Computed values

cesium nitrite (CsNO2) [C2] | SevenNet-0+D3(BJ) (machine-learned potential) | energy of formation -1.08 eV/atom; vs measured: CsNO2 (Pm-3m): formation enthalpy = -85 kcal/mol (298 K)
GaHf3In2Ir3Mg3 [Imm2] | DFT (LDA) (remark: doubtful) | mean electron mass 1.05 m_e
AuCl2IKRb3 [Pm] | DFT-PBEsol | mean electronic relative permittivity 2.897 | long-wavelength refractive index (mean over directions) 1.702
InSb-IV [Cmcm], +2.4% uniaxial strain along [001] | r2SCAN-L | density of states within about 0.4 eV of the Fermi level 0.406 states/eV per atom | uniaxial stress, positive in tension 0.528 GPa
C2SnTi3 MAX phase | DFT (LDA) | density of states within about 0.4 eV of the Fermi level 0.327 states/eV per atom
MgHg2WN4 [I-42m] | DFT-HSE06 | calculated band gap 1.14 eV
chalcopyrite BeSiN2 [I-42d] | PET-OMat-S+D3(BJ) (machine-learned potential) | volume 8.3 Å³/atom; vs measured: BeSiN2 (Pna21): volume = 8.36 Å³/atom (diffraction)
BeSe4Zn3 [I-42m] | vdW-DF3-opt2 | volume 21.2 Å³/atom
CoGe2Hf [P4/nmm], +1.5% biaxial strain in the (110) plane | PET-OMat-S (machine-learned potential) | volume 16.2 Å³/atom
CaRaSe2 [R-3m] | DFT-HSE06 | volume 32.6 Å³/atom
CaNiCuSi [P63mc] | WC | volume 17.0 Å³/atom
Ir2CuAl [P4mm] | DFT-HSE06 | energy of formation -0.26 eV/atom